DFT (r2SCAN) predicts that TaRu2 (Immm) has a formation energy from the elements of -0.05 eV/atom.
DFT (PBE) gives BaAuP (barium gold phosphide) (P6₃/mmc) a mean atomic volume of 26.1 Å³ per atom.
DFT (r2SCAN) gives Tl2Ba(SeO4)2 (R-3m) a mean atomic volume of 17.0 Å³ per atom.
r²SCAN+U gives Ni₃Fe₃O₈ (nickel iron oxide) (R3̄m) a maximum magnetic moment on an individual atom of 3.93 μB, a saturation magnetization of 0.00 T, an unsigned degree of spin polarisation at EF of 100 % and an E(lowest non-FM order) − E(FM) of -164 meV per magnetic atom.
DFT (r2SCAN) gives CsRbSr₂Br₆ (cesium rubidium strontium bromide) (R32) a net magnetization of 0.00 μ_B/atom.
PBE linear response gives MnNiGe (P4/nmm) (transition: Curie) a Curie-Weiss temperature from linear response of 956 K and an energy width of the spin-wave dispersion from a linear-response (LR) calculation of 310 meV.
rev-vdW-DF2 gives sulfuryl dichloride (SO₂Cl₂) (Fdd2) a formation energy from the elements of -0.80 eV/atom.
r²SCANh predicts that Na₃AlP₂ (sodium aluminum phosphide) (Ibam) has a mean atomic volume of 22.2 Å³ per atom. Experimentally, it has a volume of 22.63 Å³/atom (diffraction).
DFT (r2SCAN) gives Ni₆GeS₂ (I4mm) a mean atomic volume of 12.3 Å³ per atom.
a study of an altermagnet's splitting in HSE06 (with r²SCAN+rVV10's k-mesh correction) gives iron(III) arsenate (FeAsO₄) (I4₁md) (remark: from a coarse k-mesh) a HSE06 mean altermagnetic band splitting of 0.204 eV.
DFT (r2SCAN) predicts that Mn₄Bi₃Sb (manganese bismuth antimonide) (P6̄m2) has a mean atomic volume of 23.7 Å³ per atom.
DFT (r2SCAN) predicts that Fe₇ZnC (iron zinc carbide) (I4̄m2) has a volumetric mass density of 7.60 g/cm3, an energy above the lowest-energy combination of other phases of 70 meV/atom, a cohesive energy of the solid of 4.57 eV/atom and a total density of states (TDOS) at EF of 0.44 per eV per atom.
DFT (r2SCAN) predicts that Yb2O2Se (P-3m1) has a formation energy from the elements of -2.99 eV/atom.
DFT (PBE) predicts that CoNiSi (cobalt nickel silicide) (P6̄2m) has a bulk modulus K of 194 GPa.
r²SCAN+rVV10 gives Rb₃Zr₂Cl₉ (rubidium zirconium chloride) (R3̄c) a net magnetization of 0.00 μ_B/atom.
DFT (r2SCAN) predicts that CsLiW₃O₉ (cesium lithium tungsten oxide) (P6̄m2) has a net magnetization of 0.00 μ_B/atom.
DFT (r2SCAN) gives the Li-Ir-Cu-Zn compound Li₂IrCuZn₂ (P3̄m1) a calculated band gap of 0.00 eV.
r²SCAN+U predicts that NaV₂F₅ (sodium vanadium fluoride) (I4mm) has a mean atomic volume of 14.4 Å³ per atom.
DFT (r2SCAN) gives the La-Y-Os-Pb compound La₄Y₂OsPb₂ (Immm) a net magnetization of 0.00 μ_B/atom.
DFT (r2SCAN) predicts that NpZrF8 (I4122) has a calculated lowest direct bandgap of 1.53 eV.
hybrid DFT (HSE06) gives Rb₂CoO₃ (rubidium cobalt oxide) (Cmme) a mean atomic volume of 20.3 Å³ per atom.
DFT (r2SCAN) predicts that Gd₂Rh₁₁H₇ (gadolinium rhodium hydride) (P4/mmm) has a maximum magnetic moment on an individual atom of 7.02 μB, a saturation magnetization of 0.00 T, an unsigned degree of spin polarisation at EF of 0.0 % and an E(lowest non-FM order) − E(FM) of -1 meV per magnetic atom.
r²SCAN+rVV10 predicts that ordered ZnTe₀.₇₅S₀.₂₅ (Pmn2₁) has a formation energy from the elements of -0.62 eV/atom.
r²SCAN+rVV10 gives NaPbNbTcO₆ (P1) a volumetric mass density of 7.02 g/cm3, an energy above the lowest-energy combination of other phases of 11 meV/atom and a cohesive energy of the solid of 5.63 eV/atom.